Within PET-OMAD-S (machine-learned potential), beta1-Ni₃Si is found to have a polycrystalline P-wave velocity of 6.854 km/s, an aggregate shear-wave velocity VS of 3.646 km/s and a Debye temperature derived from elastic moduli of 556.1 K.

Within PET-OMAD-S (machine-learned potential), metacinnabar (HgS) is found to have a polycrystalline P-wave velocity of 3.175 km/s, an aggregate shear-wave velocity VS of 1.347 km/s and a Debye temperature derived from elastic moduli of 154.4 K. As measured, HgS (cinnabar, P3121) has a longitudinal speed of sound of 2.4 km/s and a transverse speed of sound of 1.27 km/s. As measured, HgS (phase not stated) has a Debye temperature of 152 K (calorimetric, extrapolated to 0 K).

MgAl2Se4 (Fd-3m) was studied in PET-MAD-S 1.6 (machine-learned potential), where its polycrystalline P-wave velocity equals 5.164 km/s, its aggregate shear-wave velocity VS equals 2.737 km/s and its Debye temperature derived from elastic moduli equals 324.0 K.

antiperovskite InNNi₃ was studied in PET-OMAD-S (machine-learned potential), where its polycrystalline P-wave velocity equals 5.609 km/s, its aggregate shear-wave velocity VS equals 2.751 km/s and its Debye temperature derived from elastic moduli equals 411.6 K.

cubic Hf₃N₄Zr (Pm3̄m, cubic) was studied in PET-OMAD-S (machine-learned potential), where its polycrystalline P-wave velocity equals 6.160 km/s, its aggregate shear-wave velocity VS equals 3.534 km/s and its Debye temperature derived from elastic moduli equals 518.3 K.

cubic AgAlRhRu (F4̄3m, cubic) was studied in MACE-MPA-0 (machine-learned potential), where its polycrystalline P-wave velocity equals 4.940 km/s, its aggregate shear-wave velocity VS equals 2.315 km/s and its Debye temperature derived from elastic moduli equals 315.3 K.

tetragonal Ag₂AlGaTe₄ (I4̄, tetragonal) was studied in PBEsol, where its polycrystalline P-wave velocity equals 3.582 km/s, its aggregate shear-wave velocity VS equals 1.766 km/s and its Debye temperature derived from elastic moduli equals 190.2 K.

Within PET-OMAD-S (machine-learned potential), L21 Ni₂SnZr is found to have a polycrystalline P-wave velocity of 4.847 km/s, an aggregate shear-wave velocity VS of 2.298 km/s and a Debye temperature derived from elastic moduli of 311.5 K. Measurements on it find a Debye temperature of 318 K (calorimetric, low-temperature specific heat).